DFT results

When tetragonal AlMg in #123 is calculated with r²SCAN (remark: without LO-TO splitting), the maximum zone-center phonon frequency (no LO-TO splitting) is 289 cm⁻¹. We ran r²SCAN on ScMnCuPt in F-43m (remark: without LO-TO splitting) and found that its maximum zone-center phonon frequency (no LO-TO splitting) is 247 cm⁻¹. We ran PET-OMat-S (machine-learned potential) on rhombohedral ordered PbS0.2Se0.8 in #160 (fixed Hg5SSe4 cell) (remark: without LO-TO splitting) and found that its maximum zone-center phonon frequency (no LO-TO splitting) is 232 cm⁻¹. When rhombohedral O8Sr3TaV in #160 is calculated with HSE (remark: without LO-TO splitting), the maximum zone-center phonon frequency (no LO-TO splitting) is 939 cm⁻¹. When tetragonal Br5Cs2MoO in #107 (+3% biaxial strain parallel to (001)) is calculated with GGA-PBEsol (remark: without LO-TO splitting), the maximum zone-center phonon frequency (no LO-TO splitting) is 963 cm⁻¹. We ran GGA-PBEsol on orthorhombic ordered Mg0.25Hg0.75S0.75Te0.25 in #31 (remark: without LO-TO splitting) and found that its maximum zone-center phonon frequency (no LO-TO splitting) is 336 cm⁻¹. We ran GGA-PBEsol on cubic AgBiCl6Tl2 in #225 (remark: without LO-TO splitting) and found that its maximum zone-center phonon frequency (no LO-TO splitting) is 294 cm⁻¹. When orthorhombic Au2Se3Ti in #44 is calculated with MACE-MPA-0 (machine-learned potential) (remark: without LO-TO splitting), the maximum zone-center phonon frequency (no LO-TO splitting) is 270 cm⁻¹. Experiment gives unstrained CdO (rocksalt, Fm-3m) a highest zone-centre phonon of 262 cm⁻¹ (infrared measurements). When tetragonal CdO in #87 (+3.6% strain along [100], no Poisson relaxation) is calculated with GGA-PBEsol (remark: without LO-TO splitting), the maximum zone-center phonon frequency (no LO-TO splitting) is 508 cm⁻¹. When B5N4P in I-4 (+2.4% uniaxial strain along [001]) is calculated with GGA-PBEsol (remark: without LO-TO splitting), the maximum zone-center phonon frequency (no LO-TO splitting) is 1036 cm⁻¹. We ran HSE on rhombohedral CdF6Si in #148 (remark: without LO-TO splitting) and found that its maximum zone-center phonon frequency (no LO-TO splitting) is 719 cm⁻¹. When K2Ga2S2TeSe in Pm is calculated with PET-MAD-S 1.6 (machine-learned potential) (remark: without LO-TO splitting), the maximum zone-center phonon frequency (no LO-TO splitting) is 478 cm⁻¹. We ran r²SCAN on Ba2MgH6 in Fm-3m (remark: without LO-TO splitting) and found that its maximum zone-center phonon frequency (no LO-TO splitting) is 1261 cm⁻¹. When orthorhombic Al3B2Sb5 in #44 is calculated with r²SCAN (remark: without LO-TO splitting), the maximum zone-center phonon frequency (no LO-TO splitting) is 529 cm⁻¹. When γ′-Ni3Al in Pm-3m (+2% uniaxial strain along [001]) is calculated with LDA (remark: without LO-TO splitting), the maximum zone-center phonon frequency (no LO-TO splitting) is 354 cm⁻¹. When tetragonal Au2V in #139 is calculated with HISS (remark: not the ground state; doubtful; without LO-TO splitting), the maximum zone-center phonon frequency (no LO-TO splitting) is 204 cm⁻¹. When trigonal S2Se2Te2Zr3 in #156 is calculated with rVV10 (remark: without LO-TO splitting), the maximum zone-center phonon frequency (no LO-TO splitting) is 286 cm⁻¹. We ran r²SCAN+rVV10 on trigonal ClIPb in #156 (remark: without LO-TO splitting) and found that its maximum zone-center phonon frequency (no LO-TO splitting) is 153 cm⁻¹. We ran GGA-PBEsol on hexagonal B2Ba3O12Sn3 in #189 (remark: without LO-TO splitting) and found that its maximum zone-center phonon frequency (no LO-TO splitting) is 1312 cm⁻¹. We ran PET-MAD-S 1.6 (machine-learned potential) on Sr2TeH2 in I4/mmm (remark: without LO-TO splitting) and found that its maximum zone-center phonon frequency (no LO-TO splitting) is 933 cm⁻¹. We ran PET-OMat-S (machine-learned potential) on monoclinic ordered GeS0.5Se0.25Te0.25 in #12 (remark: without LO-TO splitting) and found that its maximum zone-center phonon frequency (no LO-TO splitting) is 176 cm⁻¹. When monoclinic CdSSe5Zn5 in #8 ([001]–[010] shear strain: +2.4%) is calculated with r²SCAN (remark: without LO-TO splitting), the maximum zone-center phonon frequency (no LO-TO splitting) is 307 cm⁻¹. When RhGe2 in Fm-3m (on the lattice of RhSn2) is calculated with r²SCAN (remark: without LO-TO splitting), the maximum zone-center phonon frequency (no LO-TO splitting) is 69 cm⁻¹. We ran r²SCAN on hcp Cd in P63/mmc (remark: without LO-TO splitting) and found that its maximum zone-center phonon frequency (no LO-TO splitting) is 88 cm⁻¹. When monoclinic ordered In0.25Ga0.75P0.5As0.5 in #6 is calculated with PET-OMat-S (machine-learned potential) (remark: without LO-TO splitting), the maximum zone-center phonon frequency (no LO-TO splitting) is 327 cm⁻¹. We ran PET-MAD-S 1.6 (machine-learned potential) on orthorhombic AgI2Li4N in #71 (remark: without LO-TO splitting) and found that its maximum zone-center phonon frequency (no LO-TO splitting) is 605 cm⁻¹. In experiments on unstrained Bi2Se2Te (rhombohedral tetradymite-type, R-3m), the highest zone-centre phonon is 159 cm⁻¹ (300 K, polarised micro-Raman). When tetradymite-type Bi2Se2Te ([1-100]–[11-20] shear strain: +2.4%) is calculated with r²SCAN+D3(BJ) (remark: without LO-TO splitting), the maximum zone-center phonon frequency (no LO-TO splitting) is 172 cm⁻¹. When Sc4BiSb3Te4 in I4mm is calculated with PET-OMat-S (machine-learned potential) (remark: without LO-TO splitting), the maximum zone-center phonon frequency (no LO-TO splitting) is 218 cm⁻¹. When orthorhombic CdCu2S2SiTe2 in #42 is calculated with r²SCAN (remark: without LO-TO splitting), the maximum zone-center phonon frequency (no LO-TO splitting) is 437 cm⁻¹. When tetragonal CHf2InZr in #123 (fixed Hf2TiInC cell) is calculated with PET-OMat-S (machine-learned potential) (remark: without LO-TO splitting), the maximum zone-center phonon frequency (no LO-TO splitting) is 773 cm⁻¹. When monoclinic MgS6Sr5 in #12 (+1.2% [010] uniaxial strain) is calculated with GGA-PBEsol (remark: without LO-TO splitting), the maximum zone-center phonon frequency (no LO-TO splitting) is 258 cm⁻¹. When cubic Ag3Pt in #221 (P = 4 GPa) is calculated with EAM (force field) (remark: without LO-TO splitting), the maximum zone-center phonon frequency (no LO-TO splitting) is 203 cm⁻¹.